DFT results

Ge
functional: r²SCAN
calculated smallest direct gap: 0.306 eV

Co3Pt2Ni3 (#99)
functional: MACE-MPA-0 (machine-learned potential)
volume: 12.3 Å³ per atom

body-centered cubic Ti
functional: GFN1-xTB (tight binding)
volume: 17.8 Å³ per atom
experimental value: volume = 17.68 Å³/atom (298 K, diffraction)

LaN (#225), cell parameters taken from LaO
functional: r2SCAN+D3(BJ)
density of states within about 0.2 eV of the Fermi level: 0.132 states/eV per atom

ZrSi2N4 (#160)
functional: GGA-PBEsol
volume: 10.3 Å³ per atom

GaAl6Sb7 (#119), -0.5% isotropic strain within the (001) plane
functional: PET-OMat-S (machine-learned potential)
volume: 30.0 Å³ per atom

rock-salt AgCl (Fm-3m), started as P21/m
functional: GGA-PBEsol
volume: 20.2 Å³ per atom
experimental value: volume = 21.33 Å³/atom (diffraction)

ZnMn2O4 (#70)
functional: PBE+U
energy of formation: -1.98 eV per atom
experimental value: ZnMn2O4 (hetaerolite, I41/amd): formation enthalpy = -1337 kJ/mol (298.15 K)